r2SCAN gives EuZnGe (P6_3/mmc) a magnetic moment of 2.3 μB per atom. In the lab, it shows a saturation moment per atom of 2.333 μB (hexagonal ZrBeSi-type, single crystal, in a saturating field, 1.8 K, SQUID magnetometry).
WC gives CrCo2In (Fm-3m) a magnetic moment of 0.8 μB per atom. Experiment gives CrCo2In (Fm-3m) a saturation moment per atom of 0.295 μB (L2_1, 5 K).
PBEsol predicts that orthorhombic MnNiSi has a magnetic moment of 0.9 μB per atom. In experiments on it, the net moment is 0.873 μB/atom.
LDA predicts that Co3Ni3Pt2 (Pmmn) (superlattice with a 2 + 2 repeat) has a magnetic moment of 0.9 μB per atom.
r2SCAN predicts that hexagonal Gd2O3 (P-3m1) has a magnetic moment of 2.8 μB per atom.
r2SCAN gives ordered Hf0.5Ti0.5CoPdIn (P4mm) (superlattice with a 1 + 1 repeat) a magnetic moment of 0.3 μB per atom.
MGGAC predicts that MnFe3Co3Pt (Pmm2) (superlattice with a 1 + 1 repeat) has a magnetic moment of 2.2 μB per atom.
PBEsol gives HfFeIr2Co2AlGa (P-4m2) (superlattice with a 1 + 1 repeat) a magnetic moment of 0.7 μB per atom.
LDA+U+SOC predicts that GdH3 (P63/mmc) has a magnetic moment of 1.7 μB per atom.
OFR2 predicts that PtPdCo3 (Imm2) has a magnetic moment of 1.2 μB per atom.
HSE06 predicts that EuLiTeH (P4/nmm) has a magnetic moment of 1.8 μB per atom.
HISS predicts that CoCu3 (I4/mmm) has a magnetic moment of 0.5 μB per atom.